Calculated properties

The (110) surface of MnFe3Ni in I4mm (7.9 Å film) was studied in DFT (PBEsol), where its electronic DOS in a window of about ±0.2 eV centered on the Fermi energy equals 1.464 states/eV per atom, its spin polarization P close to the Fermi level equals -18.20 % and its largest local magnetic moment (spin contribution) equals 2.794 Bohr magnetons.
Experiment gives SnO2 (Pbcn) a band gap of 3.74 eV (film, optical transmission). Within optB86b-vdW+U+SOC, Sn-site Mn (Mn_Sn) in alpha-PbO2-type tin dioxide (x_Mn = 25%) is found to have a calculated widest DOS gap near the Fermi level EF of 1.541 eV and a calculated electronic gap between occupied and empty levels of 1.541 eV.